Simulation summary

Hg2GeO4 (Fddd) / HISS / calculated lowest direct band-gap energy E_dir: 3.380 eV
Au₂BaS₄Sn (I222) / HSE06 / calculated lowest direct band-gap energy E_dir: 2.280 eV / reciprocal of the direction-averaged inverse hole effective mass: 0.598 m_e
Ge₂Ta (P4/nmm) / r2SCAN / volume: 16.9 Å³ per atom; vs expt.: Ge2Ta (P6222): volume = 15.79 Å³/atom (diffraction)
BiC₂Lu₄Sn (P6̄m2) / HSEsol / calculated band gap: 0.00 eV
CCaMnO₆Si (R3) / PET-OMat-S (machine-learned potential) / volume: 12.5 Å³ per atom
BCu₂Se₄Tl (I4̄) / HSE06 / calculated band gap: 1.02 eV
CuNi₂Ta (I4̄m2) / r2SCAN / mean density of states in a window of roughly ±0.2 eV centred on E_F: 0.923 states/eV per atom / ⟨v_F⟩: 1.981 10⁵ m/s / direction-averaged Drude plasma frequency: 3.902 eV / basal-plane Drude plasma energy ħω_p: 4.588 eV / ⟨ρλ⟩ (orientational average): 9.755 10⁻¹⁶ Ω m² / ρλ figure of merit for basal-plane transport: 7.225 10⁻¹⁶ Ω m²
LuZr3 (P4/mmm) / PET-OMat-S (machine-learned potential) (remark: without LO-TO splitting) / highest phonon wavenumber at q = 0 (without LO–TO splitting): 160 cm⁻¹
Au₅Y (F4̄3m) / HSE06 / mean density of states in a window of roughly ±0.2 eV centred on E_F: 0.515 states/eV per atom / Hill shear modulus: 16.87 GPa / VRH-averaged elastic modulus E: 48.44 GPa / single-crystal elastic constant C11: 147.1 GPa / single-crystal elastic constant C12: 115.4 GPa / single-crystal elastic constant C44: 17.57 GPa
Ta5Mo (C2/m) / PET-OMat-S (machine-learned potential) / bulk modulus B: 196 GPa
Cl₅K₂Sc (P4/mmm) / SCAN+rVV10 / ΔE_f: -2.37 eV/atom
BaZnGe (P4/nmm) / LDA / mean density of states in a window of roughly ±0.4 eV centred on E_F: 0.207 states/eV per atom
Ti4AuSiN2 (P-6m2) / r2SCAN / volume: 12.8 Å³ per atom
AlCsS₂ (Ama2) / r2SCAN / D_calc: 2.675 g/cc / mean NN distance: 2.579 Å / unit-cell edge length a: 5.843 Å / lattice parameter b: 12.72 Å / c: 7.484 Å / ⟨d_NN⟩ (S site, 2-fold coordination): 2.257 Å
InB3N4 (Cm), -0.5% biaxial strain in the (001) plane / SevenNet-l3i5 (machine-learned potential) / volume: 9.1 Å³ per atom
AuGaLaMg (F4̄3m) / r2SCAN / min. optical phonon freq. at Γ (imag. as negative): 72.16 cm⁻¹